DFT results

[PBE] TiIrO₄ (space group #47), under uniaxial strain of +2% in the [010] direction: D(E) averaged from about 0.4 eV below to about 0.4 eV above EF = 0.292 states/eV per atom, energy relative to the unstrained structure = 5.265 meV/atom, σ_uniaxial (tensile > 0) = 7.841 GPa
[revTPSS] ZrNb2CN2 (space group I4/mmm): D(E) averaged from about 0.2 eV below to about 0.2 eV above EF = 0.396 states/eV per atom
[r²SCAN] Rb₂HgF₄ (space group #139), at a pressure of 1.5 GPa (remark: doubtful): lattice parameter c = 13.66 Å [measured: Rb2HgF4 (I4/mmm) at ambient pressure: c = 13.757 Å (single crystal, single-crystal diffraction)]
[HSE06@PBE] BaPbO₂ (space group #28): theoretical VBM–CBM gap = 2.55 eV
[r²SCAN] K₂AgLuCl₆ (space group #225): theoretical VBM–CBM gap = 4.10 eV
[PBE] AlGa₅Se₆, nanosheet, in-plane strain: +1.5%, biaxial: softest optical mode frequency at q = 0 (negative if unstable) = 53.87 cm^-1
[PBE] Ge₃Si₃N₈ (space group #166), under biaxial strain of +1% in the (0001) plane: effective mass of electrons = 0.33 mₑ
[HSEsol] Ga₄InN₅ (space group #166), under biaxial strain of -0.5% in the (0001) plane: theoretical direct band gap = 2.186 eV [measured: In0.20Ga0.80N (alloy, P63mc): band gap 2.4 eV (film, 298 K, n-type, corrected for Fermi energy using interpolated electron mass, resonant Raman scattering)]
[PBE] Pt₃Zn₃Ge₂ (space group #6), under biaxial strain of -2.4% in the (001) plane: D(E) averaged from about 0.2 eV below to about 0.2 eV above EF = 0.307 states/eV per atom
[PBE] In₂B₂N₃P (space group #8): mean first-shell distance ⟨R⟩ for the In site = 2.149 Å
[PBE] TiGaP (space group #189): D(E) averaged from about 0.2 eV below to about 0.2 eV above EF = 0.675 states/eV per atom
[PBE] ZrAu₄ (space group #62): D(E) averaged from about 0.4 eV below to about 0.4 eV above EF = 0.335 states/eV per atom
[PBE] GaYSb₂ (space group #156): lattice constant a = 4.573 Å, lattice parameter c = 7.994 Å, D_calc = 4.613 g cm⁻³, mean nearest-neighbour distance = 2.786 Å
[rev-vdW-DF2] WMo3SeTe7 (space group P3m1): heat of formation = -0.25 eV atom⁻¹
[PBE] Na₂ZnGeO₄ (space group #164): theoretical VBM–CBM gap = 0.00 eV
[r²SCAN] RuTi₂ (space group #225), with the lattice vectors of CoTi₂: theoretical VBM–CBM gap = 0.00 eV